r²SCAN+rVV10 predicts that Ca6ZrO8 (Fm-3m) has a bulk modulus of 111 GPa. r2SCAN meta-GGA gives the zirconium titanium germanide Zr$_2$Ti$_3$Ge$_4$ (P2$_1$/c) a bulk modulus of 141 GPa. r2SCAN meta-GGA gives the potassium hafnium oxide K$_4$Hf$_5$O$_{12}$ (P$\bar{3}$m1) a bulk modulus of 147 GPa. r²SCAN+rVV10 predicts that SrPd$_5$ intermetallic (P6/mmm) has a bulk modulus of 128 GPa. r2SCAN meta-GGA predicts that Mg$_5$Se$_4$S (R$\bar{3}$m) has a bulk modulus of 69 GPa. r2SCAN meta-GGA gives the thorium nickel phosphide ThNi$_5$P$_2$ (Immm) a bulk modulus of 184 GPa. r²SCAN+rVV10 gives β-uranyl hydroxide a bulk modulus of 41 GPa. r2SCAN meta-GGA predicts that C15 Ni$_2$Gd has a bulk modulus of 125 GPa. r2SCAN meta-GGA predicts that In2GeSe (I-42d) has a bulk modulus of 48 GPa. r2SCAN meta-GGA predicts that C14 Laves phase Fe$_2$Ti (P6$_3$/mmc) has a bulk modulus of 146 GPa. Measurements on it find a bulk modulus of 193 GPa (powder, energy-dispersive XRD in diamond anvil cell). r2SCAN meta-GGA predicts that CsCl-type thorium monoantimonide has a bulk modulus of 82 GPa. Experiment gives it a bulk modulus of 99 GPa (8-coordinate, high-pressure phase). r2SCAN meta-GGA predicts that CoSr$_4$SbO$_8$ (Cmmm) (spin polarisation off) has a bulk modulus of 132 GPa.